With r²SCAN, we obtain for Pb3Zn2S5 (R-3m) a cell volume per atom of 22.1 A^3/atom.
With r²SCAN, we obtain for 8H-ZnS (P63mc) (at 12 GPa) an a of 3.661 Å, a c-axis length of 23.98 Å, a crystallographic density D_x of 4.653 g/cm^3, an average nearest-neighbor distance ⟨d_NN⟩ of 2.243 Å, a minimum first-shell coordination distance d_min of S of 2.242 Å and a distance from sulfur to the furthest atom in its first coordination sphere of 2.247 Å. As measured, ZnS (8H, P63mc) at ambient pressure has a = 3.82, c = 24.96 Å. As measured, ZnS (wurtzite, P63mc) at ambient pressure has a density of 4 g/cm³.
Calculations on Zn6STe5 (C222, #21) with r2SCANh yield a computed min. direct gap of 2.234 eV.
With PBEsol, we obtain for Ba3SiO5 (I4/mcm, #140) a wavenumber of the lowest-lying optical phonon at the Brillouin zone centre (negative if imaginary) of 42.81 cm^-1, a one-third of the trace of the high-frequency dielectric tensor of 3.898, a zero-frequency electronic refractive index (directional average) of 1.974 and a birefringence (n_e − n_o) of -0.015.
With PBEsol, we obtain for Mg2Na2Si2O7 (P-31m, #162) (remark: doubtful) a reciprocal of the direction-averaged inverse hole effective mass of 1.688 m_e.
With MACE-MPA-0 (machine-learned potential), we obtain for Au9Ni2Li (P-3m1, #164) a G_H of 31.52 GPa, a Hill-averaged Young's modulus of 87.19 GPa, a second-order elastic constant C11 of 177.4 GPa, a second-order elastic constant C12 of 104.6 GPa, a second-order elastic constant C13 of 94.78 GPa and a second-order elastic constant C33 of 176.3 GPa.
With PBEsol+SOC, we obtain for Mo2MnS2Se4 (P3m1) (remark: not the ground state) an electronic density of states near the Fermi level (within about 0.2 eV) of 0.324 states/eV per atom, a largest local magnetic moment (spin contribution) of 2.391 μB and a maximum absolute site-resolved orbital moment m_orb of 0.044 μB.
Calculations on GaCo2Ti (I4/mmm, #139) with PBEsol yield a cell volume per atom of 11.9 A^3/atom. Experimentally, GaCo2Ti (Fm-3m) has a volume of 12.47 Å³/atom (diffraction).
With HSE06, we obtain for Na2H2ClF3 (Pm) a computed bandgap of 6.22 eV.
Calculations on RhInNa2Cl6 (R3, #146) with r2SCAN+D3(BJ) yield a magnetic moment per atom of 0.20 μB/atom.
With SOGGA, we obtain for SnMnSr2O6 (I4/m, #87) a magnetic moment per atom of 0.30 μB/atom.
Calculations on Rb4GaBr5 (I4) with rev-vdW-DF2 yield a reciprocal of the direction-averaged inverse hole effective mass of 2.005 m_e.